Computed values

## B2 Ga1 (P6/mmm), lattice parameters set to AlB2 values
DFT-LDA results
remark: without LO-TO splitting
top optical phonon: 976 cm⁻¹

## InGaPAs (R3m), -3% biaxial strain in the (0001) plane
r²SCAN results
remark: without LO-TO splitting
top optical phonon: 370 cm⁻¹

## In3Ga3AlSb7 (R3m)
GGA-PBEsol results
remark: without LO-TO splitting
top optical phonon: 311 cm⁻¹

## As7 Ge4 N1 (R3), lattice parameters set to Si4As7N values
GGA-PBEsol results
remark: without LO-TO splitting
top optical phonon: 478 cm⁻¹

## Cu1 Sb1 Si1 Te4 (I-4)
GGA-PBEsol results
remark: without LO-TO splitting
top optical phonon: 351 cm⁻¹

## famatinite-type Cu3AsSe4, ε_[001] = +1.6%, uniaxial
GGA-PBEsol results
remark: without LO-TO splitting
top optical phonon: 223 cm⁻¹

## CaLi2SiSTe3 (Cm)
HSE results
remark: without LO-TO splitting
top optical phonon: 507 cm⁻¹

## Hf2 Ir1 (I4/mmm)
r²SCAN results
remark: without LO-TO splitting
top optical phonon: 181 cm⁻¹

## In1 Ni6 Ta1 (P-6m2)
PET-OMat-S (machine-learned potential) results
remark: without LO-TO splitting
top optical phonon: 269 cm⁻¹

## HfO2 (P42/nmc), +1.2% biaxial strain in the (100) plane
GGA-PBEsol results
remark: without LO-TO splitting
top optical phonon: 663 cm⁻¹
observed: unstrained HfO2 (monoclinic, P21/c): highest zone-centre phonon 774 cm⁻¹ (highest Raman-active mode, Raman spectroscopy)

## InGa4P2As3 (I-4m2)
r²SCAN results
remark: without LO-TO splitting
top optical phonon: 354 cm⁻¹

## H2 I5 In1 (P1)
MACE-MPA-0+D3(BJ) (machine-learned potential) results
remark: without LO-TO splitting
top optical phonon: 1844 cm⁻¹

## In2Al3PAs4 (I-4m2), at 6 GPa
GGA-PBEsol results
remark: without LO-TO splitting
top optical phonon: 434 cm⁻¹

## Ta2WVP4 (P-6m2)
SevenNet-l3i5 (machine-learned potential) results
remark: without LO-TO splitting
top optical phonon: 442 cm⁻¹

## CdZn5S4Se2 (P3m1)
Stillinger-Weber (force field) results
remark: without LO-TO splitting
top optical phonon: 455 cm⁻¹

## anti-Ruddlesden-Popper Sr4Sb2O (I4/mmm)
GGA-PBEsol results
remark: without LO-TO splitting
top optical phonon: 296 cm⁻¹

## C1 Cu1 Nb2 S2 (P3m1), pressure: 5 GPa
GGA-PBEsol results
remark: without LO-TO splitting
top optical phonon: 665 cm⁻¹

## Br4 Cu2 Zn1 (P-42m), pressure: 1.5 GPa
r²SCAN results
remark: without LO-TO splitting
top optical phonon: 215 cm⁻¹

## Ge5 Si1 (P2_1)
GGA-PBEsol results
remark: without LO-TO splitting
top optical phonon: 391 cm⁻¹

## Ag1 Ba2 I6 Tl1 (R3), lattice parameters set to KBa2TlI6 values
GGA-PBEsol results
remark: without LO-TO splitting
top optical phonon: 111 cm⁻¹

## Se1 Sn3 Te2 (P-3m1), lattice parameters set to Ge3SeTe2 values
r²SCAN results
remark: without LO-TO splitting
top optical phonon: 171 cm⁻¹

## ordered InPSTe2.5Se0.5 (P1)
r²SCAN results
remark: without LO-TO splitting
top optical phonon: 518 cm⁻¹

## Ag3 Pt1 (Pm-3m), (111)-plane biaxial strain: +2%, cell clamped out of plane
EAM (force field) results
remark: without LO-TO splitting
top optical phonon: 179 cm⁻¹

## Pt2 S2 Te4 Zr1 (P3m1), pressure: 1.5 GPa
rVV10 results
remark: without LO-TO splitting
top optical phonon: 280 cm⁻¹

## NaS (P-1)
GGA-PBEsol results
remark: without LO-TO splitting
top optical phonon: 446 cm⁻¹
observed: NaS (P63/mmc): highest zone-centre phonon 450 cm⁻¹ (powder, Raman)

## Ti3TaN (Pm-3m)
r²SCAN results
remark: without LO-TO splitting
top optical phonon: 578 cm⁻¹

## Au1 Cu1 Li1 P1 Se4 (I-4), ε_[001] = +1%, uniaxial
HSE results
remark: without LO-TO splitting
top optical phonon: 415 cm⁻¹

## ordered Cu2ZnSiSe2.5S1.5 (P1), under +2.25% shear between [001] and [100]
GGA-PBEsol results
remark: without LO-TO splitting
top optical phonon: 473 cm⁻¹

## NbV3Pd8 (C2/m), on the lattice of Ta3NbPd8
PET-OMat-S (machine-learned potential) results
remark: without LO-TO splitting
top optical phonon: 187 cm⁻¹

## Ba2 Bi1 Nb1 O6 (C2/m)
r²SCAN+D3(BJ) results
remark: without LO-TO splitting
top optical phonon: 759 cm⁻¹

## Ga4PAsSb2 (Pmm2), +0.75% uniaxial strain along [010]
HSE results
remark: without LO-TO splitting
top optical phonon: 330 cm⁻¹

## Hg2 S2 Se2 Ti1 (Fmm2)
GGA-PBEsol results
remark: without LO-TO splitting
top optical phonon: 407 cm⁻¹